Simulation summary

PBE+D3(BJ) run on rhombohedral ordered InSe0.5S0.5 (R3m) finished: volume = 27.5 Å³/atom
GGA-PBE run on Y2PdInSn4 (P4/mmm) finished: volume = 24.6 Å³/atom
GGA-PBE run on orthorhombic ScAlTe2H2 (Pmm2), under 8 GPa pressure (remark: doubtful: it relaxed to a cell whose proportions differ from the given one's by over 8%) finished: volume = 15.9 Å³/atom
r2SCAN meta-GGA run on In3GaN4 (Pm), +1% biaxial strain in the (001) plane finished: volume = 14.7 Å³/atom
MACE-MPA-0 (machine-learned potential) run on Cr3Re7 (P3m1) finished: volume = 14.3 Å³/atom
GGA-PBE run on trigonal Ti3Mo3Al2C4 (P3m1), -2% (10-10) biaxial strain finished: volume = 12.1 Å³/atom
PET-OMat-S (machine-learned potential) run on tetragonal WIrO6 (P4/mmm), -1.2% uniaxial strain parallel to [001] finished: volume = 13.8 Å³/atom
GGA-PBE run on tetragonal Sn2BiNbO6 (P4/mmm) finished: volume = 15.5 Å³/atom
r2SCAN meta-GGA run on LuTa3O9 (P21/m), -0.75% biaxial strain in the (100) plane finished: volume = 12.1 Å³/atom
PET-MAD-S 1.6 (machine-learned potential) run on trigonal Si3P4 (P31c) finished: volume = 20.7 Å³/atom
GGA-PBE run on cubic lithium fluoride (LiF) (Fm-3m), -0.5% uniaxial strain parallel to [001] finished: volume = 8.3 Å³/atom; vs measured: unstrained LiF (Fm-3m): volume = 8.17 Å³/atom (diffraction)
GGA-PBE run on trigonal ZrWC (P3m1), -2.25% (11-20) biaxial strain finished: volume = 14.0 Å³/atom
GGA-PBEsol run on alpha-trisilicon tetranitride finished: volume = 10.5 Å³/atom; vs measured: volume = 10.49 Å³/atom (diffraction)
MACE-MPA-0 (machine-learned potential) run on orthorhombic Pd5NiGe3 (Amm2), +3.6% uniaxial strain parallel to [010] finished: volume = 15.0 Å³/atom
GGA-PBEsol run on tetragonal Sr2PbHfO6 (P4/mmm) finished: volume = 14.4 Å³/atom
GGA-PBE run on hexagonal BaFe9As2P3 (P63/mmc) finished: volume = 14.0 Å³/atom